When trigonal Ga3AlN4 (gallium aluminum nitride) [P3m1, trigonal] is calculated with HSE06@PBE, the computed widest gap near the Fermi level is 3.424 eV and the computed gap between filled and empty levels is 3.424 eV. When Ga3AlN4 (alloy, P63mc) is measured, the band gap is 3.95 eV (film, 106 nm, 300 K, spectroscopic ellipsometry).
When Ni3S2 [R32] is calculated with GGA-PBE, the lattice constant a is 5.723 Å, the lattice constant c is 7.135 Å, the density is 5.913 g/cm³, the mean distance to the nearest neighbour is 2.254 Å and the shortest distance between two atoms is 2.254 Å. Measurements on Ni3S2 (R32) find a = 5.746, c = 7.134 Å (heazelwoodite, rhombohedral) and a density of 5.87 g/cm³ (heazlewoodite, calculated from X-ray cell).
When the orthorhombic Rb4PCl(100) surface [Pmn2_1, orthorhombic] (8.0 Å film) is calculated with GGA-PBE, the electron affinity is 0.77 eV.
We ran GGA-PBEsol on B substituting for Ge (site 2 of 2) in R8 Ge [R-3] (1 in 32) and found that its density of states within about 0.4 eV of the Fermi level is 0.141 states/eV per atom.